With r²SCAN+rVV10, we obtain for the reaction Ru(chd)(CO)3 → Ru(chd)(CO)2* + CO (Ru(chd)(CO)3 = tricarbonyl(1,3-cyclohexadiene)ruthenium) at a full inhibitor layer of bis(dimethylamino)dimethylsilane (bound by SiMe2(NMe2)2 + H* → SiC4H12N* + C2H7N; 2.1 per nm²) on a-SiO2 with an OH site density of 4.1 sites/nm² (1.45 nm² cell) (remark: not checked against measurements; one patch of a glass that a learned potential made; the slab has a lower form) a transition-state energy relative to the separated reactants of 1.48 eV, a ΔE‡ (from the adsorbed state) of 2.22 eV, an inhibitor-induced shift in transition-state energy (inhibited minus uninhibited surface, each at its best site) of 0.61 eV, a reaction energy before product desorption, relative to the separated reactants of 1.21 eV and a ΔE_rxn (separated reactants → separated products) of 1.26 eV.
Calculations on BHCl2 on the (111) surface of nickel with detailed balance with unit sticking on rev-vdW-DF2 (remark: this method missed its lab check on binding energies) yield a log10 k_des (s⁻¹) at 200 °C of 1.1, a log10 k_des (s⁻¹) at 300 °C of 3.8 and a log10 k_des (s⁻¹) at 400 °C of 5.7.
With ωB97M-V//ωB97X-D3(BJ), we obtain for the capture of a free electron by vapor-phase Si(NCO)2 with dissociation to Si(NCO)⁻ + NCO (remark: not checked against measurements) an Eth (thermochemical, 0 K) of 3.63 eV.
Calculations on gaseous IrOI2 (name: diiodooxoiridium) with ωB97M-V//ωB97X-D3(BJ) (remark: not checked against measurements; unsure, as CCSD(T) disagrees; a ground state's spin is unsure) yield an IE_ad of 9.07 eV.
Calculations on the reaction HfCp(NMe2)3 → C11H22HfN3* + H* (by C-H scission; HfCp(NMe2)3 = (cyclopentadienyl)tris(dimethylamido)hafnium) at a full inhibitor layer of pivalic acid (bound by tBuCOOH → C5H9O2* + ½ H2; 3.8 per nm²), less one molecule per cell, on Ru(0001) (clean surface) (1.57 nm² cell, gas at 10 Pa) with transition-state theory on r²SCAN+rVV10 (remark: not checked against measurements; an unconfirmed saddle; the inhibitors move aside, over an unknown barrier; with estimated vibrations) yield an Arrhenius Ea of the reaction from the adsorbed state at 250 °C of 0.60 eV, a log10 of the frequency factor for reaction of the adsorbed molecule in s⁻¹ at 250 °C of 8.4, a log10 of the forward rate constant from the adsorbed state (s⁻¹) at 250 °C of 2.6, a log10 of the backward rate constant (s⁻¹) at 250 °C of 3.3 and a log10 of the reactive sticking coefficient at 250 °C of -10.4.
With HSE06-D3(BJ)//r²SCAN+rVV10, we obtain for the reaction In* + 3 F* + 3 Si(CH3)3(OCH3)(g) → In vacancy + In(OCH3)3(g) + 3 SiF(CH3)3(g) at a top In atom (originally bonded to 6 F) on InF3(01-12) surface (1.17 nm² cell) (remark: r2SCAN+rVV10 missed its lab check on which materials etch) an overall reaction energy per atom removed of 4.34 eV.
With r²SCAN ΔSCF on r²SCAN+rVV10 geometries, we obtain for a surface W atom (bonded to 10 W, and to N of the adsorbate; level with the adsorbate-free surface's top heavy atom) beside the adsorbed product of the step aniline → NHPh* + H* (aniline dissociates at a bond to H) on bare W(110) (coverage 0.88 per nm²) (remark: its lab check passed, but had no case like this; the product may have lower forms) a W 4f7/2 core-level binding energy (CLBE, Fermi-level reference, aligned to one measured peak) of 31.38 eV, a ΔEB(W 4f7/2) relative to the substrate line of -0.01 eV, a W 4f7/2 core-level shift excluding final-state screening, relative to the same line of the substrate of 0.11 eV and a relaxation contribution to the W 4f7/2 chemical shift with respect to the substrate peak of -0.12 eV.
With detailed balance with unit sticking on optB88-vdW//rev-vdW-DF2, we obtain for N2 on the (111) surface of iridium (remark: the same calculation in rev-vdW-DF2 missed its lab check on binding energies) a log10 k_des (s⁻¹) at 200 °C of 9.8, a log10 k_des (s⁻¹) at 300 °C of 10.8 and a log10 k_des (s⁻¹) at 400 °C of 11.4.
Calculations on the elementary step CH3N(CH3)CH2CHN(CH3)CH3* + O* → CH3N(CH3)CHCHN(CH3)CH3* + OH* on Co(0001) with RPBE//rev-vdW-DF2 (remark: not checked against measurements) yield a ΔrE for separately adsorbed species of 0.15 eV.
Calculations on CH3C on the (111) surface of molybdenum with rev-vdW-DF2 (remark: this method missed its lab check) yield an energy of formation from CH4(g) and H2(g) of 1.10 eV.
With DFT-HSE06, we obtain for wurtzite-structure Al0.75Sc0.25N containing 8.33 at.% zinc and 8.33 at.% silicon relative to total cations (stress-free, one quasi-random Al28Sc12Si4Zn4N48 cell) (remark: the same calculation in r2SCAN+rVV10 missed its lab check) an ε∞,⊥ of 4.72 and an ε∞,∥ of 4.93.
With rev-vdW-DF2, we obtain for Ta5P3 (#62) an atomic volume of 15.6 Å³ per atom. As measured, it has a volume of 15.42 Å³/atom (diffraction).
With ωB97M-V/SMD//B3LYP-D4 with no outer waters, we obtain for the aqueous conversion of [Co(C2H3N3)(OH)(H2O)4]²⁺ (octahedral, singlet, ligand bound by 1 ring N, protonated at ring N) to [Co(C2H3N3)(OH)(H2O)4]²⁺ (octahedral, quintet, ligand bound by 1 ring N, protonated at ring N) (ligand, in any protonation state: 1,2,4-triazole) (remark: not checked against measurements) a ΔG° at 25 °C of 26.1 kJ mol⁻¹.
Calculations on P on O's site in InGaZnO4 (P2/m) (Ga and Zn ordered in rows, charge 0, spin 1/2, on the O site with 2 Ga and 2 Zn at a mean 2.03 Å, about Cs symmetry, nucleus: O with 1 Zn at 1.97 Å and 3 In at 2.15 to 2.17 Å, 3.03 Å from the atom with the most spin) with DFT-HSE06 (remark: this charge is never the stable one) yield a ¹⁷O principal hyperfine coupling constant (smallest in magnitude) of -22.2 MHz, an intermediate-magnitude principal value of the ¹⁷O hyperfine tensor of -22.4 MHz, a ¹⁷O HFC principal value Aii (greatest in magnitude) of -43.3 MHz and a core-polarization contribution to the ¹⁷O isotropic hyperfine coupling constant of 5.53 MHz.
With harmonic transition-state theory on rev-vdW-DF2, we obtain for the MoSi2(110) surface step MoO2Cl2(a) → MoO2Cl(a) + Cl(a) (tetragonal phase, Mo/Si-terminated) (remark: this method missed its lab check on barriers; it probably has a faster way to split) a log10(kf/s⁻¹) at 200 °C of 10.2, a log10(kf/s⁻¹) at 300 °C of 10.8, a log10(kf/s⁻¹) at 400 °C of 11.1, a log10 of the reverse rate constant in s⁻¹ at 300 °C, per site at unit coverages of 10.1 and a log10 of the fraction of gas-phase collisions with the surface that lead to reaction at 300 °C of 0.0.
Calculations on gaseous Sb(CF3)⁺ (cation of: (trifluoromethyl)antimony) with ωB97M-V//ωB97X-D3(BJ) yield a ground-state spin multiplicity (2S + 1) of 2.
With r²SCAN-D4//ωB97X-D3(BJ), we obtain for the dissociation of the gas-phase dimer (CuH)2 into two CuH monomers (remark: not checked against measurements) a ΔE_diss(0 K) of 1.45 eV.
With DFT-HSE06, we obtain for a phosphorus dopant on a silicon site adjacent to the oxygen interstitial in beta-silicon nitride (in its lowest form at each charge) (remark: the supercell may bias an open shell's anisotropy; not checked against measurements) a hydrostatic strain-induced shift in formation energy for charge state q = 0 at ΔV/V = -1.5% of 48 meV, a hydrostatic strain-induced shift in formation energy for charge state q = 0 at ΔV/V = +1.5% of -56 meV, a change in defect formation energy at +2% biaxial strain in the (001) plane for charge state 0 of -493 meV, a formation energy at -1% strain under [100] uniaxial stress relative to the unstrained crystal, charge state 0, energetically most favourable orientation of 41 meV and a formation energy at +1% strain under [100] uniaxial stress relative to the unstrained crystal, charge state 0, energetically most favourable orientation of -96 meV.
With ωB97M-V with measured sublimation enthalpies and rev-vdW-DF2's formation energy of the solid, we obtain for the reaction CoCp(CO)2(g) + 2 SiH3N(CH3)2(g) → CoSi2(s) + 2 CH3NCH2(g) + 5/2 C2H2(g) + 2 CO(g) + 4 H2(g) (remark: this method missed its lab check) an enthalpy change of the reaction at 298 K of 5.78 eV.
Calculations on an isolated pair of neutral He and Sc atoms (lowest electronic state found, head-on collision, by centre-of-mass energy) with scalar-relativistic r²SCAN (remark: not checked against measurements) yield a closest-approach distance at 1 eV of 1.711 angstrom, a closest-approach distance at 3 eV of 1.408 angstrom, a closest-approach distance at 10 eV of 1.115 angstrom, a closest-approach distance at 30 eV of 0.835 angstrom, a closest-approach distance at 100 eV of 0.551 angstrom and a closest-approach distance at 300 eV of 0.3665 angstrom.
With r²SCAN+rVV10//PBE0-D3(BJ), we obtain for the gas-phase reaction Ti(N(CH3)2)4 → TiH(N(CH3)2)3 + CH3NCH2 (remark: the same calculation in ωB97M-V missed its lab check on main-group barriers; the saddle lies below the separated products) a ΔH‡(298 K), single step of 195.3 kJ mol⁻¹.
Calculations on RuCp2 adsorbed on Si(111), with one H on each top Si atom (coverage 0.87 per nm², intact) with RPBE-D3//r²SCAN+rVV10 (remark: not checked against measurements) yield an adsorption energy E_ads (negative = exothermic) of -0.42 eV.
Calculations on the gas-phase dissociative ionization e⁻ + GeMe3(OMe) → GeMe3 + OCH3⁺ (rearranged) + 2 e⁻ with r²SCAN-D4//ωB97X-D3(BJ) (remark: not checked against measurements) yield an Eth (thermochemical, 0 K) of 11.19 eV.
With HSE06 on r²SCAN geometries, we obtain for an O atom (bonded to 3 In; 2.92 Å from the defect) at an O vacancy (charge +2; the missing O was bonded to 4 In; nearest metals In at 2.1 Å, In at 2.4 Å, In at 2.6 Å, In at 2.6 Å and Zn at 3.4 Å) in amorphous phase of In-Ga-Zn-O with 10:1:1 cation stoichiometry (remark: such values missed their lab check; a learned potential made the glass) a C_Q(¹⁷O) of 4.54 MHz.